Within HSE06, Au3 Cd1 Y4 [P4/mmm] (remark: without LO-TO splitting) is found to have a top optical phonon of 174 cm-1. Within vdW-DF2, Al1 O6 Pb1 Sr1 Ta1 [F4̄3m] is found to have a volume of 13 Å³/atom. Ag1 Zn6 Zr2 [P6/mmm] was studied in PBEsol, where its volume equals 16 Å³/atom. Within PBEsol+DMFT, Pd1 Rh1 [P6̄m2] is found to have a largest lasting moment of a d shell in the paramagnet of 0.293 μB, a largest instantaneous moment of a d shell of 1.320 μB and a mass enhancement of the quasiparticles of 1.322. Hf1 N4 Ta4 Zr3 [I4mm] was studied in r2SCAN, where its density of states within about 0.4 eV of the Fermi level equals 0.423 states/eV per atom. HgHfCl6 [R-3] (+4.5% uniaxial strain along [0001]) was studied in PBEsol, where its lowest optical phonon at the zone centre (negative if imaginary) equals 44.21 cm⁻¹, its mean electronic relative permittivity equals 4.616, its long-wavelength refractive index (mean over directions) equals 2.148 and its birefringence (extraordinary less ordinary index) equals 0.105. Within PET-OMAD-S (machine-learned potential), Cd2 Mg1 S3 Se1 Zn1 [Cm] is found to have a shear modulus (Hill average) of 18.86 GPa, a Young's modulus (Hill average) of 51.15 GPa, a highest zone-centre vibration of the computed cell of 344.3 cm⁻¹, an energy of mixing from MgCd3S3Se and MgZn3S3Se in the Cm structure of 0.586 meV/atom, a Poisson's ratio (Hill average) of 0.356 and a longitudinal speed of sound in a polycrystal of 4.422 km/s. CdZn3S4 [Amm2] was studied in evGW@r²SCAN, where its computed smallest direct gap equals 3.554 eV. When Cd0.25Zn0.75S (alloy, P63mc) is measured, the band gap is 3.2 eV (film, optical absorption). Within HSE06, Ag2SiSe3 [P21/c] (remark: without LO-TO splitting) is found to have a top optical phonon of 470 cm-1. Within r2SCAN, Al1 In7 N4 P4 [P3m1] is found to have a density of 5.345 g/cm³, a mean distance to the nearest neighbour of 2.280 Å, a lattice constant a of 3.799 Å and a lattice constant c of 25.12 Å. Ga2AlB2P5 [R3m] was studied in r²SCAN0+SOC, where its computed band gap equals 2.2 eV. Ti1 W1 [P4₂/mmc] was studied in r2SCAN, where its density of states within about 0.2 eV of the Fermi level equals 0.947 states/eV per atom. Ag1 Ca1 Ga3 [I4̄m2] (on the lattice of CaMgGa3) was studied in WC, where its density of states within about 0.2 eV of the Fermi level equals 0.356 states/eV per atom. Br3 Ca1 Cl3 Mg1 Tl2 [P1] was studied in r2SCAN (remark: doubtful), where its energy of formation equals -1.8 eV/atom. Within PBEsol, Nb2Ta [C2/m] (remark: doubtful: it relaxed to a cell whose proportions differ from the given one's by over 8%) is found to have an elastic constant C13 of 148.6 GPa, an elastic constant C33 of 274.2 GPa, an elastic constant C44 of 35.43 GPa, a Poisson's ratio (Hill average) of 0.390, a longitudinal speed of sound in a polycrystal of 4.657 km/s and a transverse speed of sound in a polycrystal of 1.976 km/s. S1 Sb4 Se3 Te4 [P1] was studied in PET-OMAD-S+D3(BJ) (machine-learned potential), where its bulk modulus equals 43 GPa. Nb2 Ta1 Ti1 W4 [C2/m] was studied in PET-OMat-S (machine-learned potential), where its energy of formation equals 0.0 eV/atom. Within LDA, H1 Sn1 Ti3 [Pm3̄m] is found to have a volume of 14 Å³/atom. 6H-silicon carbide [P6₃mc] (at 2.5 GPa) was studied in PET-OMat-S (machine-learned potential), where its mean lattice thermal conductivity at 300 K equals 344.9 W/(m K), its lattice thermal conductivity across the c axis at 300 K equals 382.2 W/(m K), its lattice thermal conductivity along the c axis at 300 K equals 270.4 W/(m K) and its mean lattice thermal conductivity at 300 K with a single isotope of each element equals 388.5 W/(m K). As measured, SiC (6H, P63mc) has a thermal conductivity of 4.9 W/(cm K), or 490 W/(m K) (single crystal, in the basal plane, 300 K, n-type, N impurity 1e17 per cm3, longitudinal heat flow). As measured, SiC (6H, P63mc) at ambient pressure has a thermal conductivity of 4.89 W/(cm K), or 489 W/(m K) (anisotropic) and a thermal conductivity of 273 W/(m K) (single crystal, along c, 300 K, semi-insulating). Within rev-vdW-DF2, Ba2 Br1 Cl1 Mg1 S2 [I4mm] (remark: doubtful: the cell isn't fully relaxed) is found to have a mean electron mass of 0.40 m_e. Within r2SCAN, MgTi2Zn [P4mm] (remark: doubtful: two programs disagree under PBEsol) is found to have a resistivity times mean free path, ρλ (along c) of 12.01 10⁻¹⁶ Ω m². Within HSE06, Cd6 Mg1 Se3 Te4 [R3m] is found to have an energy of formation of -0.7 eV/atom. Ca1 P1 Pd2 Sb1 [I4mm] was studied in MACE-MPA-0 (machine-learned potential), where its bulk modulus equals 78 GPa. Al4 Ge1 Ni1 [P4/mmm] was studied in PET-OMat-S (machine-learned potential), where its volume equals 17 Å³/atom. Ba3SrZn2S6 [Cm] was studied in HSE06, where its computed band gap equals 3.0 eV. Heusler TiCo2Al [Fm-3m] (+2% uniaxial strain along [110]) was studied in vdW-DF-cx, where its density of states within about 0.2 eV of the Fermi level equals 0.551 states/eV per atom, its mean Fermi velocity equals 2.825 10⁵ m/s, its spin polarisation near the Fermi level equals 45.02 % and its largest spin moment on one atom equals 0.520 μB. As measured, unstrained TiCo2Al (Fm-3m) has an ordered moment of 0.35 μB (for Co). Within r2SCAN, Ag2AlBSe4 [I-4] is found to have a density of 5.419 g/cm³, a mean distance to the nearest neighbour of 2.265 Å, a lattice constant a of 5.866 Å, a lattice constant c of 10.14 Å and a mean distance from the Ag site to its 4 nearest neighbours of 2.660 Å. Ba1 Ca3 Ge4 Zn4 [C2/m] was studied in PET-OMat-S (machine-learned potential), where its shear modulus (Hill average) equals 28.10 GPa, its Young's modulus (Hill average) equals 68.88 GPa, its highest zone-centre vibration of the computed cell equals 221.7 cm⁻¹, its energy of mixing from BaZnGe and CaZnGe in the P63/mmc structure equals 16.39 meV/atom, its Poisson's ratio (Hill average) equals 0.226 and its longitudinal speed of sound in a polycrystal equals 4.100 km/s. Within r²SCAN+SOC, Ge4 Pb1 Si3 [P3m1] is found to have an energy of formation of 0.2 eV/atom. Within r2SCAN, Cu1 Ti1 Zr2 [P4/mmm] is found to have a density of states within about 0.2 eV of the Fermi level of 0.755 states/eV per atom and a mean Fermi velocity of 2.958 10⁵ m/s. Ag3 Ba2 Li1 Y2 [I4mm] (-1.5% uniaxial strain along [001], other dimensions held) was studied in LAK, where its density of states within about 0.2 eV of the Fermi level equals 0.860 states/eV per atom. Within HSE06, As1 Nb1 Zr1 [I4/mmm] (remark: without LO-TO splitting) is found to have a top optical phonon of 289 cm-1.